Simulation summary

- ScNbS4 (space group P2/c): PET-MAD-S 1.6 (machine-learned potential) incompressibility 81 GPa
- Mn2Co3Al (space group Cmmm), (100) in-plane biaxial strain of +0.75%: r²SCAN+rVV10 cell volume per atom 11.4 Å³ per atom
- C40 TiSi2 (space group P6222): GGA-PBEsol cell volume per atom 13.8 Å³ per atom [observed: TiSi2 (Fddd): volume = 14.14 Å³/atom (diffraction)]
- CaAl2Te4 (space group I422): SCAN electron effective mass 0.30 mₑ
- NaScPb2O6 (space group R3), (10-10) in-plane biaxial strain of +1%: GGA-PBEsol (remark: doubtful) ⟨ε∞⟩ 6.465, long-wavelength index of refraction (isotropic average) 2.542
- LaPtAu2 (space group I4/mmm): PET-OMat-S (machine-learned potential) cell volume per atom 21.1 Å³ per atom
- Cd5MgSe4Te2 (space group P3m1): r²SCAN-L formation energy from the elements -0.74 eV atom⁻¹
- PtV2Si2 (space group P4/mbm): r²SCAN computed VBM–CBM gap 0.00 eV